Computed values

B1 LaSe was studied in PBE, where its K_0 equals 70 GPa. Experimentally, LaSe (Fm-3m) has a bulk modulus of 74 GPa (powder, synchrotron X-ray diffraction in a diamond anvil cell).
HfZr4Ti3Si8 (Pm) was studied in PET-MAD-S 1.6 (machine-learned potential), where its K_0 equals 133 GPa.
Co3NiCu (R3m) was studied in EAM (force field), where its K_0 equals 163 GPa.
MgTlH3 (Pm-3m) was studied in PET-OMAD-S (machine-learned potential), where its K_0 equals 41 GPa.
B2 NiMn (Pm-3m) was studied in r2SCAN, where its K_0 equals 151 GPa.
Within PBEsol, purple plague (AuAl2) (Fm-3m) is found to have a K_0 of 115 GPa.
wurtzite AlSb (P63mc) was studied in SevenNet-0 (machine-learned potential), where its K_0 equals 50 GPa. Measurements on AlSb (F-43m) find a bulk modulus of 59.2 GPa (298 K, adiabatic).
Within PET-OMAD-S (machine-learned potential), MgZnSSe (R3m) is found to have a K_0 of 58 GPa.
In4Se3S (P3m1) (P3m1 ordered phase, 0% dissimilar pairs) was studied in PET-MAD-S 1.6+D3(BJ) (machine-learned potential), where its K_0 equals 30 GPa.
Within LDA, diamond cubic Si (Fd-3m) is found to have a K_0 of 97 GPa. In experiments on it, the bulk modulus is 100 GPa (single crystal, 298 K, from single-crystal elastic constants).
Within MACE-MPA-0 (machine-learned potential), bcc Ba is found to have a K_0 of 12 GPa. Experiment gives it a bulk modulus of 10.3 GPa (bcc, 298 K, annealed).
zinc-blende ZnSe (F-43m) was studied in PET-MAD-S 1.6+D3(BJ) (machine-learned potential), where its K_0 equals 63 GPa. As measured, it has a bulk modulus of 64.57 GPa.